Simulation summary

When YAsS [Pnma] is calculated with r²SCAN, the formation energy is -1.8 eV atom⁻¹.

When orthorhombic bismuth(III) fluoride is calculated with r²SCAN, the formation energy is -2.6 eV atom⁻¹. When it is measured, the formation enthalpy is -899.6 kJ/mol, or -2.331 eV/atom (solution calorimetry).

We ran r²SCAN on ErSiO [R-3m] and found that its formation energy is -2.4 eV atom⁻¹.

We ran r²SCAN on UFe2SiC [Cmcm] and found that its formation energy is -0.3 eV atom⁻¹.

When CuBe2GaTe4 [I-4] is calculated with HSE06, the formation energy is -0.4 eV atom⁻¹.

We ran r2SCAN+rVV10 on Hg24Cd7CrSe32 [Cm] and found that its formation energy is -0.3 eV atom⁻¹.

We ran r²SCAN on WC-type NbN [P-6m2] and found that its formation energy is -1.3 eV atom⁻¹. When NbN (hexagonal) is measured, the formation enthalpy is -56.8 kcal/mol.

We ran r²SCAN on Li2Pt3Si [R-3m] and found that its formation energy is -0.7 eV atom⁻¹.

When Sr8Pt8Te8SO47 [P1] is calculated with r2SCANh, the formation energy is -1.5 eV atom⁻¹.

When SrNiAl4 [Cmcm] is calculated with r²SCAN, the formation energy is -0.4 eV atom⁻¹.

We ran r2SCANh on KCuSe [P63/mmc] and found that its formation energy is -0.9 eV atom⁻¹.

We ran optB86b-vdW on Sc2SBr2 [R-3m] and found that its formation energy is -1.9 eV atom⁻¹.

When YInO3 (yttrium indate) [R-3] is calculated with r²SCAN, the formation energy is -2.8 eV atom⁻¹.

When Ba2Sn3O8 [C2/m] is calculated with r²SCAN, the formation energy is -2.3 eV atom⁻¹.

We ran r²SCAN on Mn5Co6Al [Cmmm] and found that its formation energy is -0.2 eV atom⁻¹.

We ran r2SCAN+rVV10 on Sc2NiSi2 [C2/m] and found that its formation energy is -0.9 eV atom⁻¹.

When WO2F2 (tungsten dioxydifluoride) [Pmc21] is calculated with r2SCAN+rVV10, the formation energy is -2.6 eV atom⁻¹.

When In5Te [Cm] is calculated with r²SCAN, the formation energy is -0.1 eV atom⁻¹.

When RbLaMnWO6 [P21] is calculated with r2SCAN+U, the formation energy is -2.7 eV atom⁻¹.

When sudburyite (PdSb) [P63/mmc] is calculated with r²SCAN, the formation energy is -0.4 eV atom⁻¹.

We ran r²SCAN on Ti32ON40 [I4/m] (spin-restricted) and found that its formation energy is -1.7 eV atom⁻¹.

We ran HSE06 on beta-Sr2SiO4 [P21/c] and found that its formation energy is -3.1 eV atom⁻¹. In experiments on it, the formation enthalpy is -2329 kJ/mol (monoclinic).

When Ga24Al7SbN32 [P1] is calculated with r2SCANh, the formation energy is -0.8 eV atom⁻¹.

When Ir2Ge3 [R-3c] is calculated with r²SCAN, the formation energy is -0.2 eV atom⁻¹.

We ran B3LYP on Cd11Pt(CN2)12 [C2/m] (spin-restricted) and found that its formation energy is 0.1 eV atom⁻¹.

When La4Sb3S [R-3m] is calculated with r²SCAN, the formation energy is -1.7 eV atom⁻¹.

When Y2Rh3Sn5 [Cmc21] is calculated with r²SCAN, the formation energy is -0.8 eV atom⁻¹.

We ran r²SCAN on Sm2Mo2C3 [P21/c] and found that its formation energy is -0.4 eV atom⁻¹.

When Cd3SiO5 (cadmium oxyorthosilicate) [P4/nmm] is calculated with r²SCAN, the formation energy is -1.9 eV atom⁻¹.

When Sb4O5Br2 [P21/c] is calculated with r2SCAN+rVV10, the formation energy is -1.3 eV atom⁻¹.

We ran r²SCAN on Fe3GaAl2 [P63/mmc] and found that its formation energy is -0.1 eV atom⁻¹.

When MnGa26N27 [Fm-3m] is calculated with r2SCANh, the formation energy is -0.2 eV atom⁻¹.